Calculated properties

When α-gallium nitride (-0.75% (0001) biaxial strain) is calculated with PBE+D3(BJ), the relative permittivity ε_r (electronic contribution, averaged over directions) is 5.916 and the zero-frequency electronic refractive index (directional average) is 2.432. In experiments on unstrained GaN (hexagonal, P63mc), the electronic permittivity is 5.35 (298 K). In experiments on unstrained GaN (wurtzite, P63mc), the refractive index is 2.35 (at 1000 nm). We ran PET-MAD-S 1.6 (machine-learned potential) on aphthitalite (K3NaS2O8) (at p = 5 GPa) and found that its atomic volume is 13 Å³/atom. As measured, K3NaS2O8 (P-3m1) at ambient pressure has a volume of 14.59 Å³/atom (diffraction). We ran PBE+U on Gd2Ir3Al9 (Cmcm) and found that its E_f is -0.8 eV atom⁻¹. We ran MACE-MPA-0 (machine-learned potential) on Al3PAs2 (Imm2) (remark: without LO-TO splitting) and found that its ω_max(Γ) is 391 1/cm. We ran MACE-MPA-0 (machine-learned potential) on EuZnS2 (R-3m) and found that its lowest ω_opt(Γ) (< 0 if imaginary) is 40.24 1/cm. When Ta5WC6 (Cmmm) (-1.5% axial strain in the [001] direction) is calculated with GGA-PBE (remark: doubtful), the energy relative to the unstrained structure is 6.722 meV per atom. We ran r²SCAN on AgCu4 (C2/m) and found that its lattice constant a is 8.761 Å, its unit-cell edge length b is 2.680 Å, its c lattice constant is 6.429 Å, its mass per unit volume is 9.470 g cm⁻³, its average distance from each atom to its closest neighbor is 2.517 Å and its angle between the a and c axes of the conventional cell is 122.7 degrees. When SnSiO4 (F-43m) is calculated with PBEsol0, the calculated smallest valence-to-conduction band gap at the same k-point is 5.433 eV. We ran RPBE on Ta2NbC3 (Immm) (with the lattice vectors of Ta2VC3) and found that its density of states within about 0.2 eV of the Fermi energy is 0.290 states/eV per atom. When h-BN-type magnesium oxide (+0.75% axial strain in the [0001] direction) is calculated with AM05, the atomic volume is 11 Å³/atom. When unstrained MgO (Fm-3m) is measured, the volume is 9.44 Å³/atom (diffraction). We ran SevenNet-0 (machine-learned potential) on Pb2ZrSnO6 (Pmm2) (remark: without LO-TO splitting) and found that its ω_max(Γ) is 721 1/cm. We ran GGA-PBE on MgZnO2 (P4/mmm) (+3% (001) biaxial strain) (remark: without LO-TO splitting) and found that its ω_max(Γ) is 521 1/cm.